Simulation summary

trigonal Zr2S3Te in P3m1, trigonal by r²SCAN (remark: doubtful) => average DOS within approximately ±0.4 eV of the Fermi level 0.176 states/eV per atom
C15 ZrZn2, substitutional cadmium impurity at the zinc site, 1 in 16 by PBEsol (remark: doubtful) => average DOS within approximately ±0.4 eV of the Fermi level 0.950 states/eV per atom
C15 CaAl2, substitutional cadmium impurity at the aluminum site, 1 in 32 by r²SCAN => average DOS within approximately ±0.4 eV of the Fermi level 0.473 states/eV per atom
cubic Ni3RuSi8 in Pm-3m, cubic, neutral silicon vacancy defect, 24-atom cell by r²SCAN => average DOS within approximately ±0.4 eV of the Fermi level 0.308 states/eV per atom
hexagonal TiMoTe4 in P-6m2, hexagonal, substitutional antimony impurity at the molybdenum site, 1 in 4 by rev-vdW-DF2 => average DOS within approximately ±0.4 eV of the Fermi level 0.673 states/eV per atom
monoclinic ZrTi3Si8 in Cm, monoclinic, neutral silicon vacancy defect (site 1 of 6), 24-atom cell by PBEsol => average DOS within approximately ±0.4 eV of the Fermi level 0.337 states/eV per atom
trigonal ZrTiS3Se in P3m1, trigonal, substitutional phosphorus impurity at the sulfur site (site 2 of 3), 1 in 12 by LDA (remark: doubtful) => average DOS within approximately ±0.4 eV of the Fermi level 0.306 states/eV per atom
Pt3LiPd in P2/m by LDA => average DOS within approximately ±0.4 eV of the Fermi level 0.823 states/eV per atom
TiTa2Al9 in Fmmm by r²SCAN => average DOS within approximately ±0.4 eV of the Fermi level 0.252 states/eV per atom
Nb2S3Se in P3m1, Ta substituting for Nb (site 4 of 4), 25% Ta by PBE+D3(BJ) (remark: doubtful) => average DOS within approximately ±0.4 eV of the Fermi level 0.669 states/eV per atom
LaMn2Si2 in I4/mmm by PBE => average DOS within approximately ±0.4 eV of the Fermi level 0.689 states/eV per atom, spin polarisation in the vicinity of the Fermi level -22.69 %, largest single-site spin moment (m_max) 1.861 μB; vs measured: ordered moment = 2.74 μB (for Mn, 4.2 K, neutron powder diffraction)
rhombohedral CaSiGe in R3m, rhombohedral by LDA (VWN) => average DOS within approximately ±0.4 eV of the Fermi level 0.257 states/eV per atom
hexagonal ZrTiInN in P-6m2, hexagonal, substitutional lead impurity at the indium site (next to 6 In and 6 Ti), 1 in 8 by LDA => average DOS within approximately ±0.4 eV of the Fermi level 0.549 states/eV per atom
rhombohedral ZrTa4C5 in R-3m, rhombohedral by PBE => average DOS within approximately ±0.4 eV of the Fermi level 0.277 states/eV per atom
GeSi5C5Sn in P3m1, B substituting for C (site 2 of 5), 20% B by PBE => average DOS within approximately ±0.4 eV of the Fermi level 0.163 states/eV per atom
trigonal TiTaN2 in P-3m1, trigonal, neutral nitrogen vacancy defect, 36-atom cell by r2SCAN+SOC => average DOS within approximately ±0.4 eV of the Fermi level 0.547 states/eV per atom
trigonal Hf2TiCN2 in P3m1, trigonal, substitutional zirconium impurity at the hafnium site (site 3 of 4), 8.33% Zr by PBE => average DOS within approximately ±0.4 eV of the Fermi level 0.290 states/eV per atom
Si2CGe in P3m1, As substituting for Ge, 1 in 9 by r²SCAN => average DOS within approximately ±0.4 eV of the Fermi level 0.178 states/eV per atom
monoclinic PtPdCo2Si4 in Pm, monoclinic by PBE => average DOS within approximately ±0.4 eV of the Fermi level 0.286 states/eV per atom
rhombohedral Ti3Hf2C2N3 in R3m, rhombohedral, substitutional chlorine impurity at the nitrogen site (site 1 of 3), 16.7% Cl by PW91 => average DOS within approximately ±0.4 eV of the Fermi level 0.411 states/eV per atom
tetragonal CrMo5Si2 in P-4m2, tetragonal by PBE => average DOS within approximately ±0.4 eV of the Fermi level 0.559 states/eV per atom, mixing energy relative to Cr3Si and Mo3Si in the Pm-3n structure 30.51 meV/atom
hexagonal PdSe in P63/mmc, hexagonal, (11-20) surface plane, 7.6 Å film by LDA => average DOS within approximately ±0.4 eV of the Fermi level 0.583 states/eV per atom
tetragonal MoGeSi in I4mm, tetragonal, substitutional tungsten impurity at the molybdenum site, 11.1% W by PBE => average DOS within approximately ±0.4 eV of the Fermi level 0.195 states/eV per atom
Cu in Fm-3m, neutral Cu interstitial, 27-atom cell by PW91 => average DOS within approximately ±0.4 eV of the Fermi level 0.295 states/eV per atom